Formula; Space group; Method; Remark; Highest-frequency Γ mode without LO–TO splitting [cm-1]; measured
Mg3CuGa2Al3; P-62m; HSE06 hybrid DFT; without LO-TO splitting; 294; -
RbYO2; R-3m, no. 166; GGA-PBEsol; without LO-TO splitting; 467; -
Sc3In3BN7; R3m, no. 160; MACE-MPA-0 (machine-learned potential); without LO-TO splitting; 608; -
GaAl2P2Sb; I-4m2, no. 119; GGA-PBEsol; without LO-TO splitting; 412; -
In3Al2N2P3; R3m; GGA-PBEsol; without LO-TO splitting; 684; -
AgFeO2; I-42d, no. 122; HSE06 hybrid DFT; without LO-TO splitting; 723; AgFeO2 (3R delafossite, R-3m): highest zone-centre phonon 645 cm⁻¹ (single crystal, 300 K, Raman spectroscopy)
TaFePtPd; I-4m2, no. 119; GGA-PBEsol; without LO-TO splitting; 185; -
ZnPb2SnTe4; P2/m, no. 10; GGA-PBEsol; without LO-TO splitting; 120; -